Calculations on CaLi2Ga (Fm-3m) with PBEsol yield a DOS within ~0.2 eV of EF of 0.725 states/eV per atom, an average vF of 3.559 10⁵ m/s, a modulus of rigidity (Hill average) of 14.55 GPa, a modulus of elasticity (Hill average) of 37.78 GPa, a Poisson's ratio (Hill) of 0.298 and a polycrystalline longitudinal elastic wave velocity vl of 4.356 km/s.

With r2SCAN, we obtain for In5NPSb3 (Cm, monoclinic) a calculated density of 5.772 g/cm³, an avg. NN distance rNN of 2.519 Å, a lattice constant a of 22.78 Å, a b-axis lattice constant of 4.297 Å, a unit-cell parameter c of 5.995 Å and a lattice angle β of the conventional cell of 105.1 °.

Calculations on Co3Ni (P-6m2, hexagonal) with r2SCAN-L yield a DOS within ~0.2 eV of EF of 0.889 states/eV per atom, an average vF of 3.213 10⁵ m/s, a near-EF spin polarization of -68.61 % and a highest spin magnetic moment among all atomic sites of 1.728 μ_B.

With optPBE-vdW, we obtain for Ti4Co3 (R-3) (remark: doubtful: it includes the strain energy of another functional's geometry) a formation energy from the elements of -0.3 eV atom⁻¹.

Calculations on InPdSn (R3m, rhombohedral) (lattice fixed to that of AgInSn) with r2SCAN yield a DOS within ~0.2 eV of EF of 0.415 states/eV per atom and an average vF of 7.994 10⁵ m/s.

Calculations on PtAu4Ag4 (I4/mmm) with PET-MAD-S 1.6 (machine-learned potential) yield a volume per atom of 17 Å³ per atom.

Calculations on AuIn3N4Sr4 (I4mm, tetragonal) (biaxially strained by -0.75% in the (001) plane) with HSE06 yield a DOS within ~0.4 eV of EF of 0.186 states/eV per atom.

Calculations on Bi2GeO5 (Cmc21, orthorhombic) (+2% biaxial strain in (100), no Poisson relaxation) with PET-OMAD-S (machine-learned potential) yield an E_strained − E_unstrained of 4.867 meV/atom and a mean in-plane stress σ∥ (positive = tensile) of 2.458 GPa.

Calculations on BaCu3InS4 (Ama2, orthorhombic) with AM05 yield a calculated smallest valence-to-conduction band gap at the same k-point of 0.901 eV. Experimentally, it has a band gap of 2.02 eV (UV-vis diffuse reflectance).

With LDA, we obtain for AgAl6CuIr2 (P3m1, trigonal) a DOS within ~0.2 eV of EF of 0.248 states/eV per atom.

With r2SCAN, we obtain for Au4LiSn (F-43m, cubic) a DOS within ~0.2 eV of EF of 0.546 states/eV per atom.

With MACE-MPA-0 (machine-learned potential), we obtain for LaO3 (Cmcm, orthorhombic) a minimum optical phonon frequency ω_min at the Γ point (imaginary modes negative) of -131.6 cm-1.